Simulation summary

| Crystal | Symmetry | System | Method | Remark | Result | observed |
|---|---|---|---|---|---|---|
| Ga3Co | P42/mnm | - | GGA-PBEsol | - | formation energy -0.30 eV per atom | formation enthalpy = -117.6 kJ/mol (powder, 298 K, direct synthesis calorimetry) |
| 3C-SiC | - | - | r²SCAN-L | - | calculated E_g 1.66 eV | band gap = 2.2 eV (β (cubic, diamond-type)) |
| Pb2KCl5 | P21/c | r2SCAN+rVV10 optimized structure | r²SCAN+rVV10 with independent particles and HSE06's gap, where absorption reaches 1 per μm | it relaxed far from the starting structure; by direct transitions alone, 0.17 eV above the indirect gap | calculated opt. band gap 4.76 eV | band gap = 4.79 eV (monoclinic) |
| calcite CaCO3 | R-3c | - | HSE | - | C33 87.9 GPa; C44 34.7 GPa; C66 46.9 GPa | C33 = 84 GPa (calcite), C44 = 32.7 GPa (calcite, single crystal, 298 K), C66 = 43.3 GPa (calcite, single crystal) |
| VAgK2S4 | Fddd | - | AM05 | - | cell volume per atom 26.4 Å³/atom | volume = 26.18 Å³/atom (diffraction) |
| W2ZrO8 | P213 | - | SCAN | - | calculated E_g 4.18 eV | band gap = 4.0 eV |
| monoclinic perovskite MnBiO3 | C2/c | - | r²SCAN+U, harmonic | without LO-TO splitting | highest phonon wavenumber at q = 0 (without LO–TO splitting) 588 cm^-1 | highest zone-centre phonon = 637 cm⁻¹ (at 300 K, by Raman spectroscopy, on a single crystal) |
| Li3N | P6/mmm | - | GGA-PBEsol | - | lattice parameter a 3.609 Å; lattice parameter c 3.848 Å | a = 3.665, c = 3.89 Å (Li3N type, hP4) |
| CaPtO3 | Cmcm | - | vdW-DF3-opt2 | - | lattice parameter a 3.156 Å; b-axis lattice constant 9.853 Å; lattice parameter c 7.362 Å | a = 3.126, b = 9.92, c = 7.351 Å (diffraction, on the paper's own axes) |
| CsVO3 | Pbcm | - | BLYP | it relaxed far from the starting structure | lattice parameter a 6.185 Å; b-axis lattice constant 14.064 Å; lattice parameter c 5.751 Å | a = 5.393, b = 12.249, c = 5.786 Å (diffraction, on the paper's own axes) |
| Pd2EuSi2 | I4/mmm | - | r²SCAN+rVV10 | the same as without the splitting, since it is a metal in r²SCAN+rVV10 | highest Γ-point phonon frequency including LO-TO splitting 367 cm^-1 | - |
| hexagonal Laves phase Os2La | - | - | vdW-DF3-opt2 | - | formation energy -0.07 eV per atom | - |
| B1 PbS | - | - | optB88-vdW | - | C33 136 GPa; C44 19.2 GPa; C66 19.2 GPa | C44 = 25 GPa (single crystal) |
| cubic NbC | - | - | vdW-DF2 | - | formation energy -0.42 eV per atom | formation enthalpy = -138.1 kJ/mol (cubic, 298 K) |
| CaZn2P2 | P-3m1 | - | BEEF-vdW | - | lattice parameter a 4.063 Å; lattice parameter c 6.864 Å | a = 4.038, c = 6.836 Å (CaAl2Si2 type, X-ray diffraction) |
| BaMn2As2 | I4/mmm | on the r2SCAN structure | PBE0 | - | calculated E_g 1.68 eV | band gap = 0.86 eV (single crystal, infrared transmission) |
| rhombohedral CrBr3 | - | - | r²SCAN+U+rVV10, harmonic | without LO-TO splitting | highest phonon wavenumber at q = 0 (without LO–TO splitting) 306 cm^-1 | highest zone-centre phonon = 278 cm⁻¹ (rhombohedral BiI3 type, single crystal, Raman spectroscopy) |
| A15 V3Si | Pm-3n | - | r²SCAN | - | cell volume per atom 12.9 Å³/atom | volume = 13.24 Å³/atom (diffraction) |
| paratellurite (TeO2) | - | - | r²SCAN+rVV10 | - | formation energy -1.12 eV per atom | formation enthalpy = -77.58 kcal/mol, or -1.121 eV/atom (291 K) |
| siderite (FeCO3) | R-3c | - | r²SCAN+rVV10, under hydrostatic pressure | - | compression modulus 125 GPa | bulk modulus = 117 GPa (calcite structure, powder, 300 K, high-pressure XRD) |
| mullite-type PbAlO4B | - | - | AM05, Reuss's bound, as under hydrostatic pressure | - | compression modulus 63 GPa | - |
| Mo4Y2O15 | P21/c | - | MS2 | - | cell volume per atom 16.0 Å³/atom | volume = 15.79 Å³/atom (293 K, diffraction) |
| AuRbI3 | C2/m | r2SCAN+rVV10 optimized structure | G0W0 from PBE | - | calculated minimum direct energy gap 1.00 eV | - |
| wurtzite CdSe | - | - | r²SCAN+rVV10 | of the electrons alone, at long wavelengths | optical index n 2.53; birefringence δ 0.0335 | refractive index = 2.49, size of the birefringence = 0.019 (single crystal, positive uniaxial) |